Computed values

Calculations on ordered Ge₀.₁₂₅Si₀.₈₇₅C (No. 156) with DFT-LDA yield a mean atomic volume of 10.4 A^3/atom. With PET-OMat-S (machine-learned potential), we obtain for HgZn4S5 (R3m) a mean atomic volume of 21.4 A^3/atom. Calculations on the hafnium zirconium titanium nitride Hf₂ZrTi₃N₆ (No. 8) (+2% isotropic strain within the (001) plane) with MACE-MPA-0 (machine-learned potential) yield a mean atomic volume of 11.2 A^3/atom. With DFT (PBE), we obtain for intermetallic AgInBi₂ (No. 71) (-2% isotropic strain within the (001) plane) a mean atomic volume of 28.3 A^3/atom. Calculations on ordered Ta₀.₂₅Nb₀.₇₅Se₂ (No. 12) (pressure: 5 GPa) with SevenNet-l3i5 (machine-learned potential) yield a mean atomic volume of 21.3 A^3/atom. Calculations on the copper indium gallium telluride Cu₂InGaTe₄ (No. 82) with PET-MAD-S 1.6 (machine-learned potential) yield a mean atomic volume of 28.8 A^3/atom. Calculations on sinoite (Si₂N₂O) (pressure: 16 GPa) with DFT-LDA yield a mean atomic volume of 9.9 A^3/atom. When Si2N2O (Cmc21) at ambient pressure is measured, the volume is 11.70 Å³/atom (diffraction). Calculations on lambda-Ta₂O₅ (pressure: 10 GPa) with DFT (PBEsol) yield a mean atomic volume of 11.7 A^3/atom. In the lab, Ta2O5 (Pmmm) at ambient pressure shows a volume of 12.73 Å³/atom (diffraction). Calculations on Cu3Ti-type SnCu₃ (+1.2% isotropic strain within the (001) plane) with r2SCAN+rVV10 yield a mean atomic volume of 14.0 A^3/atom. In the lab, unstrained SnCu3 (Pmmn) shows a volume of 14.05 Å³/atom (diffraction). With DFT (PBE), we obtain for the tantalum vanadium sulfide TaVS₅ (No. 107) (pressure: 3 GPa) a mean atomic volume of 30.2 A^3/atom. Calculations on the strontium nitride Sr₂N (No. 166) with r2SCAN meta-GGA yield a mean atomic volume of 29.8 A^3/atom. With DFT (PBE), we obtain for In₄P₂AsSb (No. 25) (+2.25% uniaxial strain parallel to [010]) a mean atomic volume of 29.9 A^3/atom. With DFT (PBEsol), we obtain for tetragonal rutile SnO₂ (+0.8% isotropic strain within the (001) plane) a mean atomic volume of 12.3 A^3/atom. In the lab, unstrained SnO2 (P42/mnm) shows a volume of 11.92 Å³/atom (diffraction). With vdW-DF-C09, we obtain for h-BN (-3% uniaxial strain parallel to [11̄00]) a mean atomic volume of 8.4 A^3/atom. When unstrained BN (P63/mmc) is measured, the volume is 9.04 Å³/atom (diffraction). With PET-OMat-S (machine-learned potential), we obtain for intermetallic Zr₂CoNiIn (No. 65) (+1.5% isotropic strain within the (001) plane) a mean atomic volume of 17.5 A^3/atom. With PBE+D3(BJ), we obtain for ZrCl (F-43m) a mean atomic volume of 23.4 A^3/atom. As measured, ZrCl (R-3m) has a volume of 22.37 Å³/atom (diffraction).